DFT results

* FeGa₂Se₄ [I4̄, tetragonal]: GGA-PBEsol magnetic moment 0.6 Bohr magnetons per atom
* InGaN₂ [P3m1, trigonal], uniaxially strained by -1% along [0001]: evGW@r²SCAN calculated E_g (direct) 1.468 eV; vs experiment: In0.5Ga0.5N (alloy, wurtzite, P63mc): band gap 1.75 eV (film, 295 K, optical absorption)
* Mn₂GaGe [I4mm, tetragonal]: r²SCAN magnetic moment 1.7 Bohr magnetons per atom
* MgZn₄SSe₄ [R3m, rhombohedral]: r²SCAN+SOC m_e* 0.16 mₑ